Relaxed structures from a DFT study of Zn on Ti's site in BaTiO3 (R3m)

They can include metastable forms and reference structures, such as a clean host or a free molecule. Learned potentials proposed many of the starting structures, and made any amorphous part.

A periodic cell (12 Ba, 36 O, 11 Ti and 1 Zn atoms, charge +2), relaxed in DD-RSH-CAM with forces of up to 0.21 eV/Å left:
60
Lattice="-5.6797 6.5584 -4.6628 2.8399 8.198 4.6628 5.6797 6.5584 -4.6628" pbc="T T T"
O 1.573 12.15 -6.959
O -2.861 9.753 -6.921
O 2.872 9.753 -6.884
Zn 0.244 13.248 -6.253
Ti 2.68 8.295 -5.823
Ba 0.006 6.533 -4.641
O 2.819 6.507 -4.559
O 4.258 9.03 -4.589
O 1.419 9.063 -4.589
Ba 2.855 11.498 -4.625
O 1.495 14 -4.556
O 4.246 13.987 -4.564
O 2.877 16.404 -4.592
O 1.427 18.875 -4.627
O -2.786 6.522 -4.542
O -1.301 9.165 -4.54
O -0.587 12.281 -4.471
O -1.195 13.339 -4.47
Ti 5.582 9.737 -3.586
Ti 2.847 14.77 -3.636
Ti 2.95 5.011 -3.525
Ti -0.003 9.63 -3.272
O 4.188 5.687 -2.353
Ba -2.834 8.205 -2.367
O 1.355 10.673 -2.372
Ba 2.835 8.207 -2.271
O 5.623 8.385 -2.325
O -1.387 10.693 -2.287
O 4.199 10.697 -2.282
O -2.749 13.117 -2.266
Ba 5.638 13.11 -2.306
O -1.354 15.527 -2.257
Ba 2.809 18.024 -2.348
O 1.37 5.747 -2.237
O -1.345 5.76 -2.219
O 0.003 8.197 -2.235
O -4.155 10.738 -2.23
O 2.849 13.09 -2.229
O 1.401 15.617 -2.219
O 4.297 15.619 -2.205
Ba 0.134 13.148 -2.062
Ti -0.007 16.371 -1.313
Ti -0.016 6.391 -1.172
Ti -2.854 11.491 -1.245
Ti 2.947 11.576 -1.2
Ba 2.629 4.744 -0.02
O -0.046 4.948 0.047
Ba 5.7 9.893 -0.021
O 4.22 12.238 0.008
Ba -2.817 14.747 -0.022
O 1.336 2.471 0.071
O 1.524 7.344 0.137
O 2.934 9.618 0.115
Ba -0.014 9.873 0.052
O 1.44 12.249 0.089
O -1.339 12.313 0.09
Ti -0.029 13.125 1.122
Ti 2.603 8.264 1.309
Ba 2.839 11.467 2.285
O 1.418 8.992 2.416

A periodic cell (12 Ba, 36 O, 11 Ti and 1 Zn atoms, charge +2, net moment 2 μB), relaxed in DD-RSH-CAM with forces of up to 0.34 eV/Å left:
60
Lattice="-5.6797 6.5584 -4.6628 2.8399 8.198 4.6628 5.6797 6.5584 -4.6628" pbc="T T T"
O 1.598 12.115 -6.96
O -2.857 9.742 -6.915
O 2.881 9.739 -6.896
Zn 0.202 13.173 -6.377
Ti 2.681 8.278 -5.821
Ba 0.063 16.45 -4.684
Ba 0.004 6.524 -4.638
O 1.406 9.03 -4.609
O 4.262 9.023 -4.583
O -1.326 9.147 -4.569
Ba 2.854 11.482 -4.606
O 4.27 13.96 -4.562
O 2.882 16.371 -4.576
O -2.789 6.492 -4.541
O 2.832 6.508 -4.549
O -0.77 12.701 -4.496
O -1.337 13.748 -4.497
O 1.521 13.965 -4.523
Ti 5.581 9.731 -3.568
Ti 2.865 14.749 -3.631
Ti 2.972 4.992 -3.53
Ti -0.01 9.6 -3.287
O 1.303 10.655 -2.446
Ba 2.82 17.988 -2.365
O 4.195 5.671 -2.307
Ba -2.847 8.182 -2.346
Ba 2.822 8.216 -2.295
O 5.643 8.371 -2.312
O -1.406 10.679 -2.309
O 4.212 10.674 -2.265
Ba 5.66 13.092 -2.308
O -1.361 15.519 -2.256
O -1.345 5.73 -2.223
O 1.364 5.754 -2.211
O -0.006 8.174 -2.236
O -4.155 10.732 -2.224
O -2.754 13.107 -2.25
O 2.873 13.065 -2.202
O 1.404 15.6 -2.213
O 4.314 15.596 -2.203
Ba 0.17 13.114 -2.057
Ti -2.801 11.483 -1.299
Ti 0.013 16.369 -1.305
Ti -0.028 6.376 -1.17
Ti 2.982 11.573 -1.133
Ba -2.807 14.735 -0.061
Ba 2.639 4.724 -0.02
Ba -0.021 9.854 0.041
O 4.248 12.244 0.03
O 1.344 2.455 0.08
O -0.032 4.932 0.059
O 1.548 7.357 0.149
O 2.906 9.672 0.115
O 1.469 12.215 0.07
O -1.326 12.288 0.081
O 7.082 12.325 0.077
Ti -0.025 13.096 1.132
Ti 2.608 8.302 1.312
Ba 2.853 11.473 2.314
O 1.417 8.997 2.428

A periodic cell (12 Ba, 36 O, 11 Ti and 1 Zn atoms, charge +1, net moment 1 μB), relaxed in DD-RSH-CAM with forces of up to 0.12 eV/Å left:
60
Lattice="-5.6797 6.5584 -4.6628 2.8399 8.198 4.6628 5.6797 6.5584 -4.6628" pbc="T T T"
O 0.342 12.295 -7.016
O 2.813 9.788 -6.906
O -2.828 9.897 -6.861
O 1.62 12.257 -6.888
O 1.439 17.275 -6.855
Zn -0.068 13.414 -5.436
Ba -0.031 6.597 -4.66
O -2.859 6.5 -4.556
O 1.366 9.024 -4.577
O 4.238 9.044 -4.601
Ba 2.866 11.464 -4.603
O 4.203 13.958 -4.555
O -1.435 9.027 -4.532
O -0.072 11.399 -4.499
O 1.484 14.005 -4.474
O 2.833 16.361 -4.515
O 2.855 6.471 -4.437
Ti -0.039 9.846 -3.605
Ti 2.87 14.744 -3.571
Ti 5.626 9.728 -3.538
Ba 5.651 13.098 -2.364
Ba -0.037 3.265 -2.285
O -1.392 5.722 -2.251
Ba -2.839 8.243 -2.319
Ba 2.759 8.234 -2.346
O 5.606 8.362 -2.316
O 4.166 10.71 -2.257
Ba -0.056 13.133 -2.317
Ba 2.792 17.871 -2.333
O 1.446 5.734 -2.213
O -0.023 8.118 -2.215
O -1.5 10.674 -2.193
O 1.416 10.66 -2.248
O -2.882 13.081 -2.176
O 2.805 13.086 -2.224
O 1.337 15.635 -2.179
O 4.277 15.577 -2.19
O -1.392 15.664 -2.212
Ti 2.781 11.468 -1.31
Ti 5.645 16.447 -1.263
Ti -0.025 6.486 -1.249
Ti -2.871 11.481 -1.242
Ti -0.034 16.424 -1.243
Ba -0.05 9.808 -0.046
Ba 5.65 9.857 -0.008
O 1.404 12.285 0.041
O 1.363 2.499 0.104
Ba 2.742 4.904 0.098
O -0.03 4.95 0.066
O 1.382 7.426 0.124
O 4.058 7.414 0.148
O 2.775 9.818 0.101
O -1.379 12.324 0.128
O 4.215 12.274 0.059
O 7.026 12.319 0.2
Ti 5.497 13.009 1.012
Ti 0.073 13.061 0.96
Ti 2.709 8.253 1.059
O 1.343 9.041 2.434
Ba 2.782 8.228 4.52

A periodic cell (12 Ba, 36 O and 12 Ti atoms), relaxed in HSE06 with forces of up to 0.19 eV/Å left:
60
Lattice="-5.6797 6.5584 -4.6628 2.8399 8.198 4.6628 5.6797 6.5584 -4.6628" pbc="T T T"
Ba -0.018 13.098 -9.295
Ba -0.022 9.83 -6.952
O -2.83 9.794 -6.866
O 2.856 9.785 -6.886
O -1.386 12.304 -6.883
O 1.397 12.324 -6.884
O 1.467 17.248 -6.879
Ti 2.732 8.264 -5.84
Ti -0.074 12.971 -5.776
Ba -0.035 6.56 -4.637
O 1.488 8.977 -4.629
O 4.312 9.042 -4.567
O 0.013 11.515 -4.615
Ba 2.811 11.453 -4.646
O -1.395 13.936 -4.595
O 4.244 13.965 -4.571
O 1.428 18.83 -4.58
O -2.851 6.527 -4.541
O 2.865 6.479 -4.54
O -1.367 9.051 -4.54
O 1.476 13.972 -4.548
O 2.851 16.355 -4.54
Ti 2.835 14.762 -3.592
Ti 5.669 9.682 -3.496
Ti -0.134 9.75 -3.376
Ba -2.885 8.158 -2.3
Ba 2.827 8.178 -2.293
O 0.021 8.253 -2.287
O 5.675 8.277 -2.302
O -1.383 10.639 -2.27
Ba -0.017 13.117 -2.325
Ba 5.658 13.131 -2.324
O -1.373 5.777 -2.214
O 1.41 5.751 -2.249
O 1.461 10.683 -2.236
O 4.219 10.707 -2.226
O -2.813 13.038 -2.203
O 2.843 13.086 -2.205
O -1.365 15.586 -2.211
O 1.399 15.595 -2.211
O 4.315 15.575 -2.217
Ti 2.819 11.479 -1.282
Ti -0.005 16.388 -1.267
Ti -2.951 11.528 -1.18
Ti -0.029 6.417 -1.146
Ba 2.816 4.909 0.044
O 0.005 4.993 0.041
Ba -0.019 9.84 0.041
Ba 5.651 9.812 0.009
O 1.388 2.505 0.108
O 1.473 7.402 0.097
O 2.852 9.799 0.108
O -1.385 12.303 0.119
O 1.374 12.322 0.127
O 4.299 12.309 0.125
Ti 2.751 8.253 1.12
Ti -0.038 13.124 1.078
Ti 5.607 13.132 1.107
O 1.478 8.97 2.385
Ba 2.815 11.445 2.351

A periodic cell (12 Ba, 36 O and 12 Ti atoms), relaxed in DD-RSH-CAM with forces of up to 0.15 eV/Å left:
60
Lattice="-5.6797 6.5584 -4.6628 2.8399 8.198 4.6628 5.6797 6.5584 -4.6628" pbc="T T T"
O -2.847 9.788 -6.864
O 2.838 9.786 -6.857
O -1.382 12.331 -6.867
O 1.372 12.332 -6.869
O 1.456 17.25 -6.871
Ti -0.006 12.959 -5.821
Ba -2.845 11.444 -4.645
Ba 2.836 11.443 -4.644
O -0.004 11.541 -4.603
Ba 2.831 21.281 -4.64
O -2.844 6.508 -4.524
O 2.837 6.507 -4.53
O -1.386 9.043 -4.54
O 1.374 9.049 -4.541
O 4.297 9.047 -4.536
O 1.452 13.97 -4.539
O 4.213 13.977 -4.543
O 2.834 16.352 -4.528
O 1.379 18.869 -4.527
Ti 2.829 14.747 -3.599
Ti -0.008 9.679 -3.497
Ti 5.673 9.677 -3.488
Ba -0.007 3.245 -2.307
Ba -2.845 8.164 -2.309
Ba 2.834 8.158 -2.312
O -0.007 8.268 -2.28
O 5.673 8.266 -2.279
Ba -0.012 13.107 -2.329
Ba 5.673 13.1 -2.326
Ba 2.833 18.007 -2.315
O -1.383 5.766 -2.205
O 1.372 5.769 -2.207
O -1.469 10.696 -2.211
O 1.456 10.696 -2.209
O 4.213 10.695 -2.212
O -2.848 13.076 -2.195
O 2.835 13.079 -2.202
O -1.385 15.598 -2.189
O 1.372 15.595 -2.198
O 4.298 15.591 -2.195
Ti -2.85 11.471 -1.268
Ti 2.828 11.472 -1.266
Ti -0.007 16.386 -1.262
Ti 5.672 16.38 -1.265
Ti -0.009 6.399 -1.159
O -0.008 4.985 0.049
Ba -0.012 9.831 0.003
Ba 5.669 9.821 -0.001
Ba 2.836 14.72 0.019
O 1.377 2.49 0.129
O 1.448 7.42 0.119
O 4.204 7.42 0.129
O 2.829 9.803 0.13
O -1.382 12.314 0.141
O 1.376 12.315 0.135
O 4.294 12.313 0.141
Ti 2.82 8.198 1.067
Ti -0.001 13.104 1.066
Ti 5.678 13.099 1.065
O 1.385 9.032 2.461

A periodic cell (12 Ba, 36 O, 11 Ti and 1 Zn atoms, charge +2, net moment 2 μB), relaxed in HSE06 with forces of up to 0.23 eV/Å left:
60
Lattice="-5.6797 6.5584 -4.6628 2.8399 8.198 4.6628 5.6797 6.5584 -4.6628" pbc="T T T"
O 2.888 9.737 -6.901
O -2.854 9.754 -6.92
O 1.594 12.105 -6.941
Zn 0.209 13.159 -6.333
Ti 2.683 8.278 -5.827
Ba 0.055 16.442 -4.677
Ba 0.009 6.525 -4.637
O 1.402 9.045 -4.617
O 4.267 9.017 -4.58
O -1.342 9.138 -4.585
Ba 2.854 11.475 -4.605
O 4.276 13.959 -4.566
O 2.877 16.367 -4.582
O 1.403 18.873 -4.59
O -2.79 6.498 -4.541
O 2.836 6.511 -4.55
O -0.789 12.732 -4.502
O -1.37 13.801 -4.498
O 1.512 13.95 -4.536
Ti 5.594 9.717 -3.552
Ti 2.861 14.739 -3.628
Ti 2.972 4.993 -3.524
Ti -0.009 9.619 -3.291
O 1.311 10.663 -2.431
Ba 2.824 17.992 -2.369
O 4.211 5.674 -2.303
Ba -2.837 8.177 -2.345
Ba 2.828 8.212 -2.293
O 5.647 8.349 -2.297
O -1.416 10.68 -2.31
O 4.214 10.675 -2.265
Ba 5.664 13.097 -2.307
O -1.361 15.519 -2.263
O -1.341 5.728 -2.226
O 1.378 5.745 -2.222
O -0.001 8.183 -2.243
O -4.177 10.718 -2.236
O -2.767 13.103 -2.24
O 2.869 13.071 -2.209
O 1.408 15.598 -2.22
O 4.309 15.591 -2.212
Ba 0.153 13.115 -2.067
Ti -2.828 11.478 -1.291
Ti 0.031 16.385 -1.292
Ti -0.019 6.369 -1.167
Ti 2.974 11.568 -1.134
Ba -2.808 14.737 -0.059
Ba 2.651 4.736 -0.008
Ba -0.01 9.849 0.042
O 4.252 12.246 0.036
O 1.358 2.451 0.079
O -0.028 4.927 0.061
O 1.549 7.348 0.133
O 2.902 9.691 0.102
O 1.461 12.223 0.074
O -1.335 12.283 0.079
Ti -0.025 13.098 1.125
Ti 2.625 8.302 1.304
Ba 2.85 11.463 2.317
O 1.422 8.988 2.424

A periodic cell (12 Ba, 36 O, 11 Ti and 1 Zn atoms, charge -1, net moment 1 μB), relaxed in HSE06 with forces of up to 0.20 eV/Å left:
60
Lattice="-5.6797 6.5584 -4.6628 2.8399 8.198 4.6628 5.6797 6.5584 -4.6628" pbc="T T T"
Ba -0.009 9.865 -6.995
O 1.518 12.243 -7.016
O 2.845 9.784 -6.907
O 1.462 17.274 -6.889
O -2.882 9.759 -6.844
Zn -0.004 13.017 -5.785
Ba 5.659 6.554 -4.657
Ba -2.824 11.469 -4.68
Ba 2.793 11.502 -4.671
O -2.813 6.521 -4.586
O 2.823 6.519 -4.577
O 1.384 9.009 -4.551
O 4.247 9.085 -4.579
O 4.249 13.974 -4.553
O 2.851 16.386 -4.551
O 1.385 18.849 -4.573
O -1.401 9.003 -4.53
O -0.001 11.37 -4.514
O 1.503 13.992 -4.519
Ti 0.003 9.797 -3.58
Ti 5.576 9.926 -3.594
Ti 2.862 14.772 -3.61
O 4.149 5.665 -2.335
Ba -2.838 8.189 -2.319
Ba 2.826 8.192 -2.335
O 5.714 8.277 -2.348
Ba 0.011 13.096 -2.336
Ba 5.675 13.131 -2.307
O -1.365 5.762 -2.228
O 1.364 5.759 -2.231
O 0.006 8.167 -2.217
O 4.275 10.63 -2.236
O -1.454 10.664 -2.22
O 1.478 10.656 -2.215
O -2.826 13.093 -2.216
O 2.867 13.071 -2.228
O -1.393 15.576 -2.198
O 1.392 15.604 -2.219
O 4.286 15.608 -2.219
Ti -0.004 6.55 -1.268
Ti -2.842 11.477 -1.279
Ti 0.018 16.345 -1.258
Ti 5.67 16.405 -1.279
Ti 2.813 11.539 -1.187
Ba 0.021 9.856 -0.015
Ba 5.685 9.87 0.012
Ba 2.847 14.723 -0.004
O -0.005 4.931 0.084
O 1.449 7.392 0.116
O 4.208 7.435 0.111
O 2.844 9.79 0.124
O -1.371 12.308 0.074
O 1.451 12.28 0.058
O 4.265 12.271 0.084
O 1.316 2.444 0.206
Ti 2.841 8.185 1.057
Ti -0.088 13.16 1.108
Ti 5.754 13.167 1.105
Ba 2.842 11.481 2.297
O 1.38 9.039 2.46
